Calculated properties

PBEsol gives Ag2ZnPbTe4 in I-4, no. 82 an elastic constant C33 of 55.02 GPa, an elastic constant C44 of 18.10 GPa, a Poisson's ratio (Hill average) of 0.368, a longitudinal speed of sound in a polycrystal of 3.094 km/s, a transverse speed of sound in a polycrystal of 1.415 km/s and an elastic Debye temperature of 149.7 K.
r2SCAN+D3(BJ)-ATM predicts that Ga2SbAs in Cm, no. 8 has an energy of mixing from GaAs and GaSb in the P63mc structure of 35.18 meV/atom.
Stillinger-Weber (force field) predicts that CdHgZnSe3 in P3m1, no. 156 has a bulk modulus of 57 GPa.
HSE06 predicts that NbPd2Al in P4/mmm has an elastic Debye temperature of 381.2 K.
PET-OMat-S (machine-learned potential) gives Hf2Co3Al in R-3m, no. 166 an elastic constant C44 of 53.77 GPa, a Poisson's ratio (Hill average) of 0.293, a longitudinal speed of sound in a polycrystal of 4.990 km/s, a transverse speed of sound in a polycrystal of 2.701 km/s and an elastic Debye temperature of 371.1 K.
LDA predicts that CaBeGe in F-43m, no. 216 has a calculated smallest direct gap of 1.387 eV.
HSE06 gives Ca2ScC3 in Immm, no. 71 a volume of 17.0 Å³/atom.
r2SCAN predicts that BaSrAg2S2Se in Cm, no. 8 (pressure: 1 GPa) has a static permittivity of 11.9.
PET-MAD-S 1.6 (machine-learned potential) gives Li2MgCdSb2 in P-4m2, no. 115 a highest zone-centre vibration of the computed cell of 322.8 cm⁻¹.
rigid-ion Morse (force field) predicts that ScAlO3 in P21/m (+3% biaxial strain in the (100) plane) has an energy relative to the unstrained cell of 15.77 meV/atom and a mean in-plane stress, positive in tension of 7.066 GPa.
MS0 predicts that K2CaIBr3 in Cm (+3% uniaxial strain along [010], other dimensions held) has a calculated smallest direct gap of 4.457 eV.
HISS gives Cd4Hg2S3TeSe2 in Cm, no. 8 a calculated band gap of 1.06 eV.
PBEsol+D3(BJ) gives CsKS in P42/mmc a mean electron mass of 0.36 m_e.
r2SCAN gives manganese disilicide in P6422, no. 181 (in the VSi2 lattice) a density of states within about 0.2 eV of the Fermi level of 0.480 states/eV per atom, a spin polarisation near the Fermi level of -18.57 % and a largest spin moment on one atom of 2.039 μB.
HSE06 gives ruthenium aluminide in P4/mmm, no. 123 a density of states within about 0.4 eV of the Fermi level of 0.635 states/eV per atom.
r2SCAN predicts that TaGe in Pnma, no. 62 has an energy of formation of -0.07 eV/atom.
r2SCAN gives BaCu4As2 in Cmmm, no. 65 (pressure: 20 GPa) a lattice constant b of 13.91 Å, a density of 8.397 g/cm³, a mean distance to the nearest neighbour of 2.441 Å, a shortest distance from Cu to its first shell of neighbours of 2.321 Å and a change in volume of -17.14 %.
HSE06+D3(BJ) predicts that GaBP2 in R3m, no. 160 (uniaxial strain ∥ [1-100]: +3%, transverse dimensions constant) has a calculated smallest direct gap of 1.801 eV.
r2SCAN gives In2Ga4NP4As in P1, no. 1 a volume of 20.5 Å³/atom.
HLE16 predicts that Ca2VO3 in Immm, no. 71 (+1.6% strain applied along the [010] axis) has a largest spin moment on one atom of 2.878 μB.
HISS gives Ti2Sn in I4/mmm, no. 139 (in the Hf2Sn lattice) a calculated band gap of 0.00 eV.
LDA predicts that MgSn2O5 in Cmcm has a calculated smallest direct gap of 2.106 eV.
BEEF-vdW gives Ba2ZnWO6 in Fm-3m (remark: without LO-TO splitting) a top optical phonon of 773 cm-1. As measured, it has a highest zone-centre phonon of 822 cm⁻¹ (powder, Raman).
SCAN gives AlIn3P2AsSb in P1 (-1% uniaxial strain along [010]) a calculated band gap of 0.78 eV.
HSE06 gives Ti2ZrNi in P4/mmm a bulk modulus of 129 GPa.
r2SCAN gives K2InGaS4 in I-4 (remark: without LO-TO splitting) a top optical phonon of 362 cm-1.
PBEsol predicts that YSH in P-6m2, no. 187 has an energy of formation of -1.68 eV/atom.
r2SCAN predicts that VAl in Cmmm, no. 65 has a transverse speed of sound in a polycrystal of 4.115 km/s and an elastic Debye temperature of 566.4 K.
LDA gives ZrTi2AgN in P4/mmm, no. 123 (+1% strain applied along the [110] axis) a volume of 14.7 Å³/atom.
MS1 predicts that AlB2-type zirconium diboride (-0.5% (10-10) biaxial strain) has a density of states within about 0.2 eV of the Fermi level of 0.100 states/eV per atom, an energy relative to the unstrained cell of 1.061 meV/atom and a mean in-plane stress, positive in tension of -3.075 GPa.
PBEsol predicts that NiVP2 in P63/mmc, no. 194 has a density of states within about 0.2 eV of the Fermi level of 0.523 states/eV per atom, a shear modulus (Hill average) of 102.3 GPa, a Young's modulus (Hill average) of 260.6 GPa, an elastic constant C11 of 283.9 GPa, an elastic constant C12 of 130.0 GPa and an elastic constant C13 of 140.5 GPa.
PBEsol gives HfTaMoRu in P4mm, no. 99 a lowest optical phonon at the zone centre (negative if imaginary) of 89.25 cm⁻¹, a resistivity from phonons at 300 K (in the basal plane) of 13.44 μΩ cm, a resistivity from phonons at 300 K (along c) of 18.09 μΩ cm, an electron-phonon coupling constant λ of 0.498 and an electrons' mean free path at 300 K of 7.635 nm.